Computed values

At the DFT-PBE level, Mn2PCl (space group No. 166) (at 1.5 GPa) shows a lattice constant a of 3.675 Å, a lattice constant c of 17.85 Å, a density of 4.206 g/cm³, a mean distance to the nearest neighbour of 2.494 Å, a shortest distance from P to its first shell of neighbours of 2.372 Å and a longest distance from P to its first shell of neighbours of 2.372 Å. According to DFT-r2SCAN, Cr5FeSe3Te3 (space group P3m1) has a density of states within about 0.4 eV of the Fermi level of 0.596 states/eV per atom, a spin polarisation near the Fermi level of 9.75 % and a largest spin moment on one atom of 3.813 μB. At the revPBE+D3(BJ) level, zinc blende beryllium selenide (space group No. 216) (remark: without LO-TO splitting) shows a highest zone-center phonon frequency of 537 cm⁻¹. Experiment gives BeSe (F-43m) a highest zone-centre phonon of 501 cm⁻¹ (film, Raman scattering). According to DFT-PBE, an ultrathin sheet of BiSb5Te9 (+2% uniaxial strain along a shortest lattice vector) has a lattice constant a of 4.416 Å, a lattice constant b of 22.43 Å, a mean distance to the nearest neighbour of 3.053 Å, a height between the outermost atoms of 7.436 Å, a shortest distance from Te to its first shell of neighbours of 2.991 Å and a longest distance from Te to its first shell of neighbours of 3.262 Å. According to DFT-PBEsol, TaNb3Se8 (space group P2/m) (-1.5% uniaxial strain along [100]) has a lattice constant a of 5.657 Å, a lattice constant b of 3.411 Å, a lattice constant c of 13.10 Å, a density of 7.170 g/cm³, a mean distance to the nearest neighbour of 2.546 Å and a shortest distance from Nb to its first shell of neighbours of 2.545 Å. At the rigid-ion Morse (force field) level, magnesium metagermanate ilmenite shows a shear modulus (Hill average) of 91.36 GPa, a Young's modulus (Hill average) of 235.9 GPa, an elastic constant C11 of 379.2 GPa, an elastic constant C12 of 145.9 GPa, an elastic constant C13 of 89.97 GPa and an elastic constant C33 of 304.3 GPa. According to DFT-r2SCAN, SnGe3 (space group No. 186) (-3% uniaxial strain along [0001]) has a density of states within about 0.2 eV of the Fermi level of 0.039 states/eV per atom, an energy relative to the unstrained cell of 10.17 meV/atom and a uniaxial stress, positive in tension of -4.100 GPa. At the HSE06@PBE level, aluminum sulfide (space group No. 167) shows a calculated band gap of 3.4 eV. Experimentally, Al2S3 (wurtzite) has a band gap of 4.1 eV (298 K). According to MACE-MPA-0 (machine-learned potential), InCo3BiS2 (space group No. 166) (+3% biaxial strain in the (0001) plane, other dimensions held) has an energy relative to the unstrained cell of 15.39 meV/atom and a mean in-plane stress, positive in tension of 4.610 GPa. At the PET-OMat-S (machine-learned potential) level, ilmenite-type LiNbO3 (space group R-3) (-1.2% biaxial strain in the (0001) plane) shows a volume of 11 Å³ per atom. Experiment gives unstrained LiNbO3 (R-3) a volume of 11.26 Å³/atom (diffraction). At the DFT-r2SCAN level, B2 NiGa (space group No. 221) shows a density of states within about 0.2 eV of the Fermi level of 0.407 states/eV per atom, a mean Fermi velocity of 7.645 10⁵ m/s, a Drude plasma energy (mean over directions) of 7.385 eV and a resistivity times mean free path, ρλ (mean over directions) of 7.137 10⁻¹⁶ Ω m². At the DFT-PBEsol level, Fe3Pt2Ni3 (space group No. 115) shows a calculated band gap of 0.0 eV.